Computed values

- HfZr2PtAu2Al3 (space group Amm2, orthorhombic), -3% isotropic strain within the (001) plane: DFT (PBEsol) electronic DOS in a window of about ±0.2 eV centered on the Fermi energy 0.363 states/eV per atom, energy relative to the unstrained structure 27.38 meV/atom, avg. in-plane stress (+ = tension) -8.122 GPa
- NbVB6 (space group Cm): DFT (PBEsol) electronic DOS in a window of about ±0.2 eV centered on the Fermi energy 0.143 states/eV per atom, G_Hill 236.2 GPa, Hill Young's modulus EH 549.3 GPa, Poisson's ratio νH in the Hill approximation 0.163, isotropic aggregate VP 10.60 km s⁻¹, aggregate shear-wave velocity VS 6.725 km s⁻¹
- Ti3Cu4 (space group I4/mmm), +2.4% biaxial strain in the (001) plane, other dimensions held: DFT-LDA electronic DOS in a window of about ±0.2 eV centered on the Fermi energy 0.618 states/eV per atom, spin polarization around the Fermi energy 0.94 %, largest atomic spin magnetic moment 0.207 μB [experiment: unstrained Ti3Cu4 (I4/mmm): ordered moment = 0.17 μB (single crystal, for Ti, 5 K, single-crystal neutron diffraction)]
- Cd3SbBr3 (space group Pm-3m, cubic), -3.6% isotropic strain within the (111) plane: HSE12s electronic DOS in a window of about ±0.2 eV centered on the Fermi energy 0.077 states/eV per atom
- FeNiF6 (space group R-3, rhombohedral), in the unit cell of FePdF6: DFT (r2SCAN) (remark: doubtful: the cells may be in different spin or electronic states, so their differences needn't come from the stated change) electronic DOS in a window of about ±0.2 eV centered on the Fermi energy 0.182 states/eV per atom, spin polarization around the Fermi energy 99.97 %
- BaPd3Ni2 (space group P6/mmm, hexagonal): DFT (r2SCAN) electronic DOS in a window of about ±0.2 eV centered on the Fermi energy 1.139 states/eV per atom, G_Hill 44.49 GPa, Hill Young's modulus EH 118.3 GPa, C11 154.2 GPa, C12 82.14 GPa, C13 95.23 GPa
- Sc2C (space group P-3m1, trigonal): MN15-L electronic DOS in a window of about ±0.2 eV centered on the Fermi energy 0.725 states/eV per atom, Fermi-surface average of vF 2.305 10⁵ m/s
- Co6PtPd (space group P4/mmm, tetragonal), +3.6% axial strain in the [110] direction: r2SCAN-L electronic DOS in a window of about ±0.2 eV centered on the Fermi energy 1.010 states/eV per atom, spin polarization around the Fermi energy -72.68 %, largest atomic spin magnetic moment 1.863 μB
- B2 TiPd, P = 2.5 GPa: DFT (r2SCAN) electronic DOS in a window of about ±0.2 eV centered on the Fermi energy 1.451 states/eV per atom, Fermi-surface average of vF 3.718 10⁵ m/s
- Cu5PtNi2 (space group I4/mmm, tetragonal): AM05+SOC electronic DOS in a window of about ±0.2 eV centered on the Fermi energy 0.824 states/eV per atom
- NbVRu4Zn2 (space group P4/mmm, tetragonal), +0.5% axial strain in the [110] direction: DFT (PBEsol) electronic DOS in a window of about ±0.2 eV centered on the Fermi energy 0.636 states/eV per atom, energy relative to the unstrained structure 0.288 meV/atom, uniaxial stress σ (positive in tension) 1.536 GPa
- Hf2Sn (space group I4/mmm, tetragonal), +3% (001) biaxial strain, out-of-plane dimension fixed: DFT-LDA (remark: doubtful: the average over energy may be far from the value at the Fermi level itself, and can even change the other way) electronic DOS in a window of about ±0.2 eV centered on the Fermi energy 0.545 states/eV per atom
- Ti4Mo (space group I4/m, tetragonal): DFT (r2SCAN) electronic DOS in a window of about ±0.2 eV centered on the Fermi energy 1.500 states/eV per atom
- C15 HfCo2: DFT-LDA electronic DOS in a window of about ±0.2 eV centered on the Fermi energy 1.290 states/eV per atom, largest atomic spin magnetic moment 0.000 μB
- ordered Sn0.4Si0.2Ge0.4 (space group R3m, rhombohedral), -2.4% isotropic strain within the (0001) plane: BLYP electronic DOS in a window of about ±0.2 eV centered on the Fermi energy 0.096 states/eV per atom
- ordered YAs0.5Sb0.5 (space group P3m1, trigonal), P = 6 GPa: DFT (PBEsol) electronic DOS in a window of about ±0.2 eV centered on the Fermi energy 0.195 states/eV per atom
- bcc Li: DFT-LDA electronic DOS in a window of about ±0.2 eV centered on the Fermi energy 0.477 states/eV per atom, Fermi-surface average of vF 8.235 10⁵ m/s, G_Hill 4.93 GPa, Hill Young's modulus EH 13.37 GPa, C11 16.17 GPa, C12 15.20 GPa [experiment: shear modulus = 4.23 GPa (bcc), Young's modulus = 10.7 GPa (298 K, Hill average of elastic constants measured by nanoindentation), C11 = 13.5 GPa (bcc, 298 K), C12 = 11.44 GPa (bcc, single crystal, 298 K)]
- SrCaIrGaO6 (space group Cm, monoclinic), -2% axial strain in the [001] direction: DFT (r2SCAN) (remark: doubtful: two programs disagree under PBEsol) electronic DOS in a window of about ±0.2 eV centered on the Fermi energy 0.349 states/eV per atom, spin polarization around the Fermi energy -98.97 %
- Ir3PtCu2 (space group P4mm, tetragonal): BEEF-vdW electronic DOS in a window of about ±0.2 eV centered on the Fermi energy 1.088 states/eV per atom
- RbAgBr3 (space group I4/m, tetragonal), under uniaxial strain of +3% in the [100] direction, other dimensions fixed: DFT (r2SCAN) electronic DOS in a window of about ±0.2 eV centered on the Fermi energy 0.209 states/eV per atom
- MgTi3Fe4 (space group R-3m, rhombohedral): DFT (r2SCAN) (remark: doubtful) electronic DOS in a window of about ±0.2 eV centered on the Fermi energy 0.653 states/eV per atom, spin polarization around the Fermi energy -13.69 %, G_Hill 61.12 GPa, Hill Young's modulus EH 153.4 GPa, C11 194.0 GPa, C12 70.59 GPa
- Sc2Ti2Ir3 (space group R-3m, rhombohedral): DFT (PBEsol) electronic DOS in a window of about ±0.2 eV centered on the Fermi energy 0.472 states/eV per atom
- AuNbS3 (space group P21/m): rev-vdW-DF2 electronic DOS in a window of about ±0.2 eV centered on the Fermi energy 0.072 states/eV per atom
- TaHf2S3Se3 (space group Cm, monoclinic), in the unit cell of TaPt2S3Se3: vdW-DF-C09 electronic DOS in a window of about ±0.2 eV centered on the Fermi energy 0.307 states/eV per atom